DFT results

Calculations on the neutral Se vacancy in AgIn<sub>2</sub>AsSe<sub>2</sub> (I-4m2, tetragonal) with r2SCAN+rVV10 yield a change in net magnetic moment per vacancy of 0.00 μ_B.
With DFT-r2SCAN, we obtain for a cubic Laves phase LaAl<sub>2</sub>(331) slab a work function φ of 3.09 eV.
Calculations on the (0001) surface of LiRhTe2 (P-3m1) with RPBE yield an adsorption energy of intact H<sub>2</sub>O (RPBE) of -0.55 eV.
Calculations on RbCuO<sub>2</sub> (Cmcm, orthorhombic) with DD-r2SCANH with spin-orbit coupling yield a computed bandgap energy of 4.49 eV.
Calculations on K<sub>4</sub>Sn<sub>2</sub>Si<sub>3</sub>O<sub>12</sub> (R-3c, rhombohedral) with DFT-r2SCAN yield a volume of 13.4 Å³ per atom.
Calculations on Ba3Fe3NbSi2O14 (P321) with r2SCAN+U (remark: the magnetic order is undecided) yield a magnetization M of 0.22 μ_B/atom.
With r2SCAN+rVV10, we obtain for Th5AsSe4 (Immm) a density ρ of 9.85 g/cm3, a formation energy ΔE<sub>cp</sub> relative to the most competing phases of 2 meV per atom, a cohesion energy of 6.29 eV per atom and a DOS(E<sub>F</sub>) of 0.65 per eV per atom.
Calculations on LiSbO<sub>3</sub> (R-3, rhombohedral) with DFT-r2SCAN yield a formation enthalpy of -1.82 eV per atom.
With DFT-r2SCAN, we obtain for Ni<sub>3</sub>Ir<sub>2</sub> (I4/mmm, tetragonal) a mean E<sub>vac</sub> for a set of vacancies of 1.56 eV.
With DFT-r2SCAN, we obtain for Sc5Hf5Ge6 (Amm2) (face: (2 1 1)) a weighted surface energy γ̄ (Wulff shape) of 1.70 J m⁻², an ECS flatness of 1.07, an elongation ratio of the Wulff shape of 1.04, a degree of sphericity of the equilibrium crystal habit of 0.95, a formation energy ΔE<sub>f</sub> for a 5 nm crystallite of -0.539 eV per atom and a {211} Wulff area fraction of 13 %.
With r2SCAN+DMFT at 600 K with a fixed double counting, paramagnetic, we obtain for Fe<sub>3</sub>Co<sub>2</sub> (R-3m, rhombohedral) (double counting: fixed, kelvin: 600) a gap in the paramagnetic DMFT spectral function of 0.0 eV, a largest long-time local moment (z component, paramagnetic DMFT) of 2.16 μ_B and a largest DMFT instantaneous on-site magnetic moment (z component) of 2.53 μ_B.
Calculations on the (010) surface of LiMg2Ag2 (Cmcm) with DFT-r2SCAN yield a surface energy σ of 0.81 J m⁻².
With DFT-r2SCAN, we obtain for Zr<sub>4</sub>Os<sub>2</sub>C (Fd-3m, cubic) a surface energy for the energetically favored orientation and termination of 1.70 J m⁻².
Calculations on Cu<sub>3</sub>AsSe<sub>2</sub>S<sub>2</sub> (C2, monoclinic) with DFT-HSE06 yield a volume of 20.0 Å³ per atom.
With DFT-r2SCAN, we obtain for ScTa<sub>4</sub>C<sub>4</sub> (P-3m1, trigonal) a volume of 12.3 Å³ per atom.
Calculations on orthorhombic SnWO<sub>4</sub> with r2SCAN+rVV10 yield a volume of 13.5 Å³ per atom. Experimentally, it has a volume of 13.65 Å³/atom (diffraction).
With DFT-r2SCAN, we obtain for a Sc<sub>4</sub>ZrN<sub>5</sub>(310) slab (I4/m, tetragonal) a r2SCAN-calculated energy of nondissociative adsorption of NH<sub>3</sub> of -0.74 eV.
Calculations on Ti<sub>5</sub>NbC<sub>3</sub> (C2/m, monoclinic) (rich: C) with DFT-r2SCAN yield a γ (most stable face and termination, C-rich limit) of 1.91 J m⁻² and a Φ (lowest-energy face, lowest-energy termination, C-rich limit) of 4.50 eV.
With DFT-r2SCAN, we obtain for Fe<sub>6</sub>CoSi (R-3m, rhombohedral) a density ρ of 7.64 g/cm3, a formation energy ΔE<sub>cp</sub> relative to the most competing phases of 22 meV per atom, a cohesion energy of 4.83 eV per atom and a DOS(E<sub>F</sub>) of 0.48 per eV per atom.
With DFT-r2SCAN, we obtain for ordered Sr<sub>0.25</sub>Ca<sub>0.75</sub>TiO<sub>3</sub> (Pm, monoclinic) a bulk modulus B<sub>0</sub> of 161 GPa.
Calculations on Cd<sub>2</sub>Al<sub>2</sub>O<sub>5</sub> (R3m, rhombohedral) with an optimally tuned hybrid (PBE-based) yield an optimally tuned α<sub>SR</sub> of 33.4 % and a position variance ⟨r²⟩ − ⟨r⟩² of the tuning Wannier function of 0.88 Å².
Calculations on BaLaPd<sub>2</sub>Sb<sub>2</sub> (P-3m1, trigonal) with DFT-PBEsol yield a density ρ of 7.55 g/cm3, a formation energy ΔE<sub>cp</sub> relative to the most competing phases of -11 meV per atom and a DOS(E<sub>F</sub>) of 0.30 per eV per atom.
Calculations on ordered Mg<sub>0.2</sub>Zn<sub>0.8</sub>Te (P3m1, trigonal) with the study of doping limits (r2SCAN+rVV10, against HSE06's band edges) yield an n-type Fermi-level pinning position below the conduction band edge of 0.413 eV.
With DFT-HSE06, we obtain for LiWSbO<sub>6</sub> (Pna2<sub>1</sub>, orthorhombic) a computed smallest valence-to-conduction band separation at the same k-point of 4.17 eV.
Calculations on CaAs (P-62m, hexagonal) with the study of doping limits (r2SCAN+rVV10, against HSE06's band edges) yield an n-type Fermi-level pinning position below the conduction band edge of -0.35 eV.
With DFT-r2SCAN, we obtain for Ti<sub>3</sub>C<sub>2</sub>As (P6<sub>3</sub>/mmc, hexagonal) a formation enthalpy of -1.01 eV per atom.
Calculations on Ga<sub>2</sub>Te<sub>5</sub> (I4/m, tetragonal) with DFT-HSE06 yield a computed smallest valence-to-conduction band separation at the same k-point of 1.69 eV, a bandgap calculated with spin–orbit coupling (SOC) of 1.55 eV, a density ρ of 5.64 g/cm3 and a formation energy ΔE<sub>cp</sub> relative to the most competing phases of -5 meV per atom. As measured, Ga2Te5 (I4/m) has a density of 5.85 g/cm³ (tetragonal). As measured, Ga2Te5 (I4/m) has a smallest direct gap of 1.36 eV (film, optical absorption corrected for scattering).
With r2SCAN+rVV10, we obtain for Y<sub>4</sub>Zr<sub>3</sub>O<sub>12</sub> (P-1, triclinic) a bulk modulus B<sub>0</sub> of 172 GPa.
With DFT-r2SCAN, we obtain for BaNd<sub>2</sub>NiO<sub>5</sub> (Immm, orthorhombic) (remark: 4f moments left out) a magnetization M of 0.00 μ_B/atom.
Calculations on GdTaO4 (P2/c) with DFT-HSE06 yield a computed smallest valence-to-conduction band separation at the same k-point of 6.09 eV and a bandgap calculated with spin–orbit coupling (SOC) of 5.62 eV.
Calculations on a KIn<sub>2</sub>Bi<sub>3</sub>(101) slab (P-42<sub>1</sub>m, tetragonal) with r2SCAN+rVV10 yield a work function φ of 3.97 eV.
Calculations on In<sub>2</sub>CrTe<sub>4</sub> (P-3m1, trigonal) with optB86b-vdW (remark: the magnetic order is undecided) yield a magnetization M of 0.54 μ_B/atom.